Formula & Space group & Case & experimental value & Method & Result \\
\hline
ZnTe with Ag impurities at 10^17.63 cm⁻³, grown at 720 °C under conditions corresponding to 1 on a scale from anion-poor (0) to anion-rich (1) & - & - & - & VASP (PBEsol with hybrid band edges) & log10 of the p-type carrier density in 1/cm³ 17.40; acceptor ionization energy 0.0820 eV; decimal logarithm of the compensation charge density in cm⁻³ 14.63; solute supersaturation Δμ -0.544 eV \\
orthorhombic MoRuSi & Pnma, #62 & - & - & DFT-r2SCAN & volumetric mass density 8.94 g/cm3; decomposition energy (negative if stable) 55 meV/atom; cohesive energy (E$_{coh}$) 5.93 eV atom⁻¹; total DOS at the Fermi energy 0.50 per eV per atom \\
hexagonal WOs$_{3}$B$_{4}$ & P$\bar{6}$m2, #187 & - & - & DFT-r2SCAN & ΔE$_{f}$ -0.2 eV atom⁻¹ \\
rhombohedral GaAlPSe & R$\bar{3}$m, #166 & - & - & DFT-HSE06 & calculated energy band gap 1.6 eV \\
NbNi2Pt6 & P-31m & - & - & DFT-PBE & volumetric mass density 17.14 g/cm3; decomposition energy (negative if stable) 52 meV/atom; cohesive energy (E$_{coh}$) 5.83 eV atom⁻¹; total DOS at the Fermi energy 0.80 per eV per atom \\
monoclinic PbVO$_{3}$Cl & P2$_{1}$/c, #14 & NM calculation & - & r2SCAN+rVV10 & cell volume per atom 15 A^3/atom \\
B2SeS & P3m1 & - & - & optB88-vdW & volumetric mass density 3.61 g/cm3 \\
tetragonal scandium niobate (ScNbO$_{4}$) & P$\bar{4}$2$_{1}$m, #113 & - & - & DFT-r2SCAN & volumetric mass density 4.71 g/cm3; decomposition energy (negative if stable) 30 meV/atom; cohesive energy (E$_{coh}$) 6.97 eV atom⁻¹ \\
CoRhO3 & R-3 & (0001) surface, no spin & - & DFT-r2SCAN & surface energy σ 1.8 J/m^2 \\
WS2 with 15% WSe2, doped with 10^20.6 cm⁻³ Nb, grown at 900 °C with anion share 0.7 & - & - & - & VASP (PBEsol with hybrid band edges) & log10 of the p-type carrier density in 1/cm³ 20.60; solute supersaturation Δμ 0.170 eV \\
rhombohedral Ti$_{2}$Mo$_{5}$S$_{13}$ & R3, #146 & - & - & DFT (LDA) & cell volume per atom 16 A^3/atom \\
tetragonal BaAcGaO$_{4}$ & I4mm, #107 & - & - & G₀W₀@r2SCAN & G0W0-corrected r2SCAN minimum direct band gap 5.08 eV; smallest vertical gap minus band gap by single-shot GW on r2SCAN orbitals 0.22 eV \\
rhombohedral LaLuBr$_{2}$F$_{4}$ & R3m, #160 & - & - & r2SCAN+D3 & volumetric mass density 6.15 g/cm3; decomposition energy (negative if stable) 71 meV/atom \\
AlN: AlN with 2 O added and 3 N removed, in charge state +2, structure 45ce17 & - & - & - & our DFT code (PBEsol) & energy relative to the starting structure -0.43 eV \\
monoclinic HfIr$_{2}$Pt & C2/m, #12 & - & - & DFT-r2SCAN & cell volume per atom 15 A^3/atom \\
monoclinic Cs$_{6}$S$_{11}$ & Cm, #8 & - & - & r2SCAN+rVV10 & volumetric mass density 3.39 g/cm3; decomposition energy (negative if stable) 33 meV/atom; cohesive energy (E$_{coh}$) 3.15 eV atom⁻¹ \\
tetragonal cadmium chloride (CdCl$_{2}$) & P4/nmm, #129 & - & CdCl2 (R-3m): volume 24.94 Å³/atom (diffraction) & HSE06+D3 & cell volume per atom 23 A^3/atom \\
rhombohedral Y$_{2}$PBr$_{2}$ & R$\bar{3}$m, #166 & - & - & rev-vdW-DF2 & net magnetic moment μ 0.0 μB/atom \\
CaGe2P2 & R-3m & - & - & r2SCAN+rVV10 & net magnetic moment μ 0.0 μB/atom \\
AlIn3Sb4 at −1% strain & - & - & - & VASP (HSE06, coarse mesh) & log10(direct Auger coefficient C$_{n}$) -28.98 cm⁶/s; log10 of the direct hole Auger coefficient C$_{p}$ -28.81 cm⁶/s; lowest X- or L-valley energy relative to the Γ conduction-band minimum 0.321 eV \\
NV⁻ in 3C-SiC (cap: Sn) at strain ε = (−2, −2, +2)% & - & - & - & r2SCAN with broken-symmetry determinants & singlet–triplet splitting E(singlet) − E(triplet) 0.19 eV \\
Ag2CdCl4 & Fd-3m & - & - & r2SCAN+rVV10 & ΔE$_{f}$ -0.9 eV atom⁻¹ \\
tetragonal Ir$_{3}$Si & I4/mcm, #140 & - & formation enthalpy -36.7 kcal/mol (298 K) & DFT-r2SCAN & ΔE$_{f}$ -0.4 eV atom⁻¹ \\
orthorhombic BaSc$_{2}$Te$_{4}$ & Pnma, #62 & - & - & an optimally tuned hybrid (PBE-based) & tuned short-range exact-exchange mixing parameter 37.8 %; spatial spread of the Wannier orbital on which the hybrid functional is tuned 3.47 Å² \\